First-principles data

According to DFT (PBEsol), AuCo₂Sn (space group P4/mmm, no. 123) ((100) biaxial strain, ε = +2%) has a density of states within about 0.2 eV of the Fermi level of 0.855 states/eV per atom, a mean Fermi velocity of 1.896 10⁵ m/s, a spin polarisation near the Fermi level of -65.40 %, a largest spin moment on one atom of 0.691 μB, an energy relative to the unstrained cell of 9.757 meV/atom and a mean in-plane stress, positive in tension of 5.254 GPa. At the SCAN0 level, COTe (space group R3m, no. 160) (+2% uniaxial deformation along [112̄0]) shows a calculated band gap of 4.86 eV. According to r2SCAN+D3(BJ), ordered PtReSe₂.₅Te₁.₅ (space group P3m1, no. 156) has a density of states within about 0.4 eV of the Fermi level of 0.524 states/eV per atom and a spin polarisation near the Fermi level of 18.23 %. According to TM, ordered Hf₀.₇₅Zr₀.₂₅S₁.₂₅Se₀.₇₅ (space group P3m1, no. 156) (remark: doubtful: the gap is so narrow that the bands may be inverted) has a mean electron mass of 0.48 electron masses. At the DFT (PBEsol) level, AgBC₄N₃P (space group R3m, no. 160) (-2.4% uniaxial deformation along [112̄0]) shows an energy relative to the unstrained cell of 0.517 meV/atom and a uniaxial stress, positive in tension of -0.278 GPa. At the hybrid DFT (HSE06) level, IrO₆SnSr₂ (space group C2/m, no. 12) shows a largest spin moment on one atom of 0.584 μB. At the DFT (r2SCAN) level, Fe₂Nb (space group Fd3̄m, no. 227) shows an energy of formation of -0.02 eV per atom. As measured, Fe2Nb (P63/mmc) has a formation enthalpy of -61.505 kJ/mol (298 K). At the WC level, RuSi₂ (space group P4/mmm, no. 123) shows a volume of 14.3 Å³ per atom. At the DFT (r2SCAN) level, Al₆CoGe₂ (space group P6̄, no. 174) shows an energy of formation of -0.03 eV per atom. At the PET-OMat-S (machine-learned potential) level, Zr8Ir5RhFe2 (space group Cm) shows a lowest optical phonon at the zone centre (negative if imaginary) of 49.74 cm⁻¹. According to hybrid DFT (HSE06), pyrite-type N₂Si (-1.2% uniaxial deformation along [001]) (remark: doubtful) has a hole mass (harmonic mean over directions) of 0.671 m_e. At the DFT (PBEsol) level, NaCrSe2 (space group R-3m) shows a volume of 20.2 Å³ per atom. As measured, it has a volume of 20.50 Å³/atom (300 K, diffraction). According to DFT (r2SCAN), SrCaF4 (space group P4/mmm) has a hole mass (harmonic mean over directions) of 3.443 m_e. According to DFT (PBEsol), Cu₂GeSe₄Sr (space group P3₂21, no. 154) has a volume of 23.5 Å³ per atom. According to hybrid DFT (HSE06), CuInO₄Sb (space group Imma, no. 74) has a calculated band gap of 0.00 eV. According to r2SCAN+rVV10, N (nitrogen) (space group Cmcm, no. 63) (at 3 GPa) has a volume of 14.8 Å³ per atom. At the DFT (r2SCAN) level, Au₆InSn (space group Cmmm, no. 65) shows a lattice constant a of 7.354 Å, a lattice constant b of 11.29 Å, a lattice constant c of 3.707 Å, a density of 15.27 g/cm³, a mean distance to the nearest neighbour of 2.802 Å and a shortest distance from Sn to its first shell of neighbours of 2.836 Å. According to PET-MAD-S 1.6 (machine-learned potential), CuGaHg₂S₄ (space group I4̄2m, no. 121) has a lowest optical phonon at the zone centre (negative if imaginary) of 35.74 cm⁻¹. According to DFT (r2SCAN), Cd₂Pb₂Se₅Sn (space group P1̄, no. 2) has a calculated smallest direct gap of 1.157 eV. At the SevenNet-0 (machine-learned potential) level, Al₂AsBP₂ (space group P3m1, no. 156) shows a shear modulus (Hill average) of 35.93 GPa, a Young's modulus (Hill average) of 94.74 GPa, an elastic constant C11 of 132.2 GPa, an elastic constant C12 of 63.96 GPa, an elastic constant C13 of 57.32 GPa and an elastic constant C33 of 162.5 GPa. At the AM05 level, TaCoPtAl5 (space group Pmm2) shows an energy of formation of -0.46 eV per atom. According to DFT (r2SCAN), FeMn₃Nb₄ (space group Pmmm, no. 47) has a net moment of 0.15 μB per atom. At the LDA+U level, CoGdPb₅ (space group P4/mmm, no. 123) (cell parameters taken from GdCoIn₅) shows a density of states within about 0.2 eV of the Fermi level of 0.607 states/eV per atom, a spin polarisation near the Fermi level of 6.90 % and a largest spin moment on one atom of 6.938 μB. According to r2SCAN+rVV10, Se₃Sn₂Te₃Ti (space group Cm, no. 8) has a density of states within about 0.2 eV of the Fermi level of 0.261 states/eV per atom. At the AM05 level, Pb₂SiS₄ (lead thiosilicate) (space group Ama2, no. 40) shows a calculated smallest direct gap of 1.752 eV. According to PET-MAD-S 1.6 (machine-learned potential), In2ZnSiO4 (space group C2/m) (+4.5% biaxial strain in the (001) plane, other dimensions held) has an energy relative to the unstrained cell of 52.74 meV/atom and a mean in-plane stress, positive in tension of 13.66 GPa. At the DFT-LDA level, PtS₈Sn₂Ta (space group P2/m, no. 10) ((001) biaxial strain, ε = +0.5%) (remark: doubtful: the average over energy may be far from the value at the Fermi level itself, and can even change the other way) shows a density of states within about 0.4 eV of the Fermi level of 0.237 states/eV per atom. According to PBEsol+SOC, IrMn₂O₄ (space group P2/m, no. 10) has a largest spin moment on one atom of 4.348 μB and a largest orbital moment on one atom, in size of 0.081 μB. According to DFT (r2SCAN), ordered Si₀.₅Sn₀.₅ (space group P3m1, no. 156) has a bulk modulus of 63 GPa. According to DFT (r2SCAN), Li₇Rh (space group Fm3̄m, no. 225) has a volume of 15.5 Å³ per atom. At the HSE06+D3(BJ) level, SSe₂Y₂ (space group R3m, no. 160) shows a mean electron mass of 0.63 electron masses. At the DFT-LDA level, C18H10Br2N2O4 (space group P21/c) (at 2 GPa) shows a volume of 9.5 Å³ per atom. As measured, C18H10Br2N2O4 (P21/c) at ambient pressure has a volume of 11.87 Å³/atom (293 K, diffraction).